With DFT-HSE06, we obtain for TaIr2Co (Ama2) a calculated band gap Eg of 0.00 eV.
Calculations on Ag substituting for Zn in kesterite Cu2ZnGeS4 (I-4) (1 in 4) with EV93 yield a calculated widest band gap in the vicinity of the Fermi level of 1.052 eV and a calculated electronic gap between occupied and empty levels of 0.000 eV. When undoped Cu2ZnGeS4 (I-4) is measured, the band gap is 2.07 eV (300 K, optical transmission).
With PET-OMAD-S (machine-learned potential), we obtain for a (010) slab of monoclinic ZnCaAs (C2/m, No. 12) (4.2 Å film) a surface energy per unit area of 0.65 J/m2.
Calculations on an ultrathin sheet of monoclinic Pt2TaS3Se3 (Cm, No. 8) (2 layers) with rev-vdW-DF2 (remark: doubtful) yield a vacuum work function of 4.67 eV.
With PET-MAD-S 1.6 (machine-learned potential), we obtain for tetragonal AlInCu2S4 (I-42m, No. 121) (remark: without LO-TO splitting) a highest-frequency Γ mode without LO–TO splitting of 441 cm-1.
With HSE03, we obtain for a (100) slab of tetragonal V3Ti (P4/nmm, No. 129) (8.9 Å film) (remark: doubtful: it includes the strain energy of another functional's geometry) a surface energy per unit area of 2.25 J/m2.
Calculations on orthorhombic AlPtY (Pnma, No. 62) with MACE-MPA-0 (machine-learned potential) yield a V/N of 19.9 Å3/atom.
With r2SCAN+rVV10, we obtain for Ta3WS7Se (Cm) a unit-cell parameter a of 5.722 Å, a lattice constant b of 3.304 Å and a cell length c of 24.77 Å.
With DFT-HSE06, we obtain for the (110) surface of ScPtAgIn (F-43m) (9.3 Å film) a calculated band gap Eg of 0.00 eV.
Calculations on the neutral Cu interstitial in monoclinic AgFrF5 (C2/m, No. 12) (28-atom cell, from the pure elements) with TM (remark: doubtful: it includes the strain energy of another functional's geometry) yield a formation enthalpy of -1.49 eV.
With OFR2, we obtain for Ga-site Ag in 2H-GaAs (1 in 18) (remark: doubtful: it includes the strain energy of another functional's geometry) an energy of substitution of 2.03 eV.
Calculations on Sb substituting for Te (site 5 of 5) in MgHg4Te5 (Cm) (1 in 15) with vdW-DF yield a calculated electronic gap between occupied and empty levels of 0.000 eV.
With DFT-PBEsol, we obtain for the (10-11) surface of ZrCo6Si6 (P6/mmm) (7.3 Å film) a calculated band gap Eg of 0.00 eV.
Calculations on orthorhombic Pt2TaHfSi2 (Pmn21, No. 31) with DFT-PBEsol yield an average DOS within approximately ±0.4 eV of the Fermi level of 0.449 states/eV per atom and a ΔE_mix vs. Pnma HfPtSi and Pnma TaPtSi of 6.491 meV atom⁻¹.
Calculations on Li-site Zr in ferroelectric NbLiO3 (1 in 8) with DFT-PBEsol (remark: doubtful) yield a net magnetic moment of the simulation cell (spin only) of 0.331 μB and a largest atomic spin magnetic moment of 0.050 μB.
With DFT-PBEsol, we obtain for Fe-site Co in cubic Zn6Fe (Fm-3m, No. 225) (1 in 4) an average DOS within approximately ±0.4 eV of the Fermi level of 0.360 states/eV per atom, a spin polarization ratio near the Fermi energy of 1.04 %, a net magnetic moment of the simulation cell (spin only) of 4.72 μB and a largest atomic spin magnetic moment of 1.499 μB.
Calculations on a neutral missing Co atom (next to 8 Co, 2 Fe and 2 Mn) in orthorhombic NiCo8Fe2Mn (Cmm2, No. 35) (36-atom cell, from the pure elements) with DFT-PBEsol (remark: doubtful) yield a formation enthalpy of 2.87 eV.
With rVV10, we obtain for tetragonal GaNi5Se2 (I4/mmm, No. 139) a calculated band gap Eg of 0.00 eV.
Calculations on Al-site Si (site 2 of 2) in trigonal Al2CuAg3 (P3m1, No. 156) (1 in 8) with DFT-HSE06 yield an energy of substitution of 0.79 eV.
With SCAN+rVV10, we obtain for a (001) slab of orthorhombic Pt5RhTa6 (Immm, No. 71) (17.8 Å film) a vacuum work function of 4.69 eV.
Calculations on the (001) surface of Ni4AgS8 (F-43m) (9.6 Å film) with DFT-PBEsol yield an average DOS within approximately ±0.2 eV of the Fermi level of 0.466 states/eV per atom.
With DFT-r2SCAN, we obtain for the (11-20) surface of Hf6InN (R-3) (4.2 Å film) a vacuum work function of 3.62 eV.
With DFT-r2SCAN, we obtain for trigonal AuCu2Ca6 (P-31m, No. 162) an average DOS within approximately ±0.4 eV of the Fermi level of 0.614 states/eV per atom.
Calculations on a neutral missing Sn atom (site 2 of 2) in monoclinic Sn2ZnCd3O8 (Pm, No. 6) (28-atom cell) with optB88-vdW yield a net magnetic moment of the simulation cell (spin only) of 4 μB and a largest atomic spin magnetic moment of 0.769 μB.